Calculated properties

Task: estimate the GGA-PBEsol result for YCoAl2 (space group Cmcm).
Answer: Debye temperature from elastic wave velocities 403.9 K

Task: estimate the GGA-PBEsol result for rhombohedral Mg5ZnSSe5 (space group R3, No. 146).
Answer: Debye temperature from elastic wave velocities 251.4 K

Q: What does PET-OMat-S (machine-learned potential) give for orthorhombic FePdNi intermetallic (space group Imm2, No. 44)?
A: The Debye temperature from elastic wave velocities is 435.6 K.

Q: What does GGA-PBEsol give for rhombohedral MgScS2 (magnesium scandium sulfide) (space group R-3m, No. 166)?
A: The Debye temperature from elastic wave velocities is 539.9 K.

Task: estimate the r²SCAN result for monoclinic CuNbO3 (copper niobium oxide) (space group C2/m, No. 12).
Answer: Debye temperature from elastic wave velocities 324.2 K

Task: estimate the PET-OMAD-S (machine-learned potential) result for monoclinic Al2In6P2Sb5As (space group Cm, No. 8).
Answer: Debye temperature from elastic wave velocities 224.3 K

In experiments on SnSe2 (P-3m1), the Debye temperature is 180 K (1T, CdI2-type, powder, calorimetric, low-temperature heat capacity).
Task: estimate the r²SCAN+D3(BJ) result for 1T-SnSe2.
Answer: Debye temperature from elastic wave velocities 205.1 K

Q: What does GGA-PBEsol give for tetragonal AuPbSeF (space group P4/nmm, No. 129) (with the lattice vectors of AgPbSeF)?
A: The Debye temperature from elastic wave velocities is 181.2 K.

Task: estimate the r²SCAN result for NbSe (space group P63/mmc).
Answer: Debye temperature from elastic wave velocities 409.0 K

Q: What does HSE06 give for triclinic AlPTe2Se2 (space group P1, No. 1)?
A: The Debye temperature from elastic wave velocities is 172.0 K.

In the lab, CoSi (P213) shows a Debye temperature of 510 K (calorimetric).
Q: What does GGA-PBEsol give for monoclinic CoSi (cobalt silicide) (space group C2/m, No. 12)?
A: The Debye temperature from elastic wave velocities is 625.6 K.

Q: What does r²SCAN give for orthorhombic Sr2CuPAs (space group Cmc2_1, No. 36)?
A: The Debye temperature from elastic wave velocities is 261.0 K.